Calculated properties

## SrGaAsO (space group P6₃mc)
HISS results
band gap calculated with HISS: 2.54 eV
computed HISS minimum direct gap minus fundamental gap: 0.00 eV

## BaGeSi3O9 (space group P-6c2)
an optimally tuned hybrid (PBE-based) results
optimally tuned short-range exact-exchange fraction: 33.4 %
mean-square spread of the Wannier orbital chosen for optimal tuning: 0.82 Å²

## Y₂PdAl (space group P4/mmm), (103) slab
r²SCAN results
remark: perhaps lowered by a distortion
surface energy per unit area: 1.17 J/m2

## YNiSi₂ (space group Cmcm)
r²SCAN results
volume per atom: 16.1 A^3/atom

## Na3SbSe3 (space group P213)
r2SCAN+rVV10 results
theoretical density: 4.00 g cm⁻³
energy relative to the most stable decomposition products: -21 meV/atom
cohesive energy of the solid: 3.03 eV per atom

## In7AlAs8 (space group F-43m), interstitial O
the study of a defect (r2SCAN+rVV10, against HSE06's band edges) results
defect formation energy E_f (E_F at midgap, most favorable chemical potentials): 2.76 eV
interstitial formation energy at mid-gap (elemental reference): -2.04 eV

## TaNb (space group Cmmm), (100) slab
r²SCAN results
adsorption energy of intact CH₄ (r²SCAN): -0.12 eV

## BSe (space group R3̄m)
r²SCAN results
r2SCAN electronic dielectric constant: 6.78

## Nb3SnC2 (space group P63/mmc)
r²SCAN results
net magnetization: 0.00 μB per atom

## TiMoN2 (space group P-6m2), (20-23) surface
r²SCAN results
surface energy per unit area: 1.93 J/m2

## ZrSe2S (space group P21/m)
r2SCAN+rVV10 results
bulk modulus B: 41 GPa

## Cu2ZnSiTeS3 (space group Cm), (221) surface
HSE06, as a correction to r2SCAN+rVV10 results
remark: from the mean of two faces 0.3 eV apart
ionization potential from the HSE06 hybrid functional: 5.68 eV
HSE06 electron affinity: 3.69 eV

## HfSe₂S (space group P2₁/m)
HSE06 with spin-orbit coupling where it matters, at 300 K results
hole density-of-states effective mass (HSE06): 2.90 mₑ

## 1T-TiS₂ (space group P3̄m1)
r2SCAN+D4 results
volume per atom: 19.5 A^3/atom
expt.: volume = 18.96 Å³/atom (diffraction)

## Ba₂InSbSe₅ (space group Cmc2₁)
r2SCANh results
computed E_g (direct): 2.15 eV
computed band gap including spin-orbit coupling: 1.60 eV
theoretical density: 5.48 g cm⁻³
energy relative to the most stable decomposition products: 1 meV/atom
expt.: band gap = 1.92 eV (powder); Ba2InSbSe5 (orthorhombic): density = 5.65 g/cm³ (153 K, calculated from X-ray cell)

## Sr2Bi2Te5 (space group P-3m1)
r2SCAN, over all directions results
electron effective mass: 0.28 mₑ

## Al31WO48 (space group R3)
r²SCAN results
remark: the magnetic order is undecided
net magnetization: 0.04 μB per atom

## Zr₇SnMo₈O₃₂ (space group I4̄)
r2SCAN+U results
theoretical density: 6.67 g cm⁻³
energy relative to the most stable decomposition products: 54 meV/atom

## UNi₄Pt (space group F4̄3m), (100) slab
r²SCAN results
surface energy per unit area: 2.33 J/m2

## LuVO₃ perovskite, (121) slab
r2SCAN+U results
remark: with the H2O split
cation-site H₂O adsorption energy: -1.57 eV
E_ads(H₂O) − E_ads(NH₃) on a metal or metalloid ion: -0.16 eV

## SrZnSb₂ (space group Pnma), (100) slab
RPA, on RPBE's structures results
RPA adsorption energy of OH: -2.24 eV

## black dioptase (CuSiO₃) (space group R3̄), (101̄1) slab
r²SCAN results
remark: on (10−11), C next to Cu, H to Cu and O
dissociation barrier of adsorbed CH₄ (r2SCAN): 0.90 eV
r2SCAN activation energy for CH₄ dissociation from the gas phase: 0.628 eV
r²SCAN transition state energy for dissociative chemisorption of CH₄: 0.63 eV

## Nb4N5 (space group I4/m), interstitial Sc
r²SCAN results
total magnetic moment of the cell with one extra Sc atom relative to the pristine cell: 0.00 Bohr magnetons

## Sc₁₇RuMo₃O₃₆ (space group P1)
r²SCAN results
theoretical density: 4.45 g cm⁻³
energy relative to the most stable decomposition products: 36 meV/atom
cohesive energy of the solid: 6.75 eV per atom

## Sr₃As₄ (space group Fdd2), (101) slab
r2SCAN+rVV10 results
surface energy per unit area: 0.70 J/m2

## Ti₆C₅H (space group C2/m)
r²SCAN results
net magnetization: 0.00 μB per atom

## Cu₂ScO₄ (space group C2/c)
r²SCAN results
theoretical density: 5.67 g cm⁻³
energy relative to the most stable decomposition products: 4 meV/atom
cohesive energy of the solid: 5.13 eV per atom

## ZrTi15Sn8O48 (space group C2)
r2SCANh results
volume per atom: 10.8 A^3/atom

## Sr2Bi2S5 (space group P-3m1)
r2SCAN+rVV10 results
static relative permittivity ε_r screening a point charge: 27.3

## CsCl-type TiBe, (100) slab
r²SCAN results
CO adsorption energy (r2SCAN): -4.809 eV

## Li₆Ca₃Sn₅ (space group Immm)
r²SCAN results
shear modulus: 14 GPa
elastic modulus (E): 36 GPa

## Pd₃Al₂ (space group Pnma)
r²SCAN results
computed bandgap energy: 0.00 eV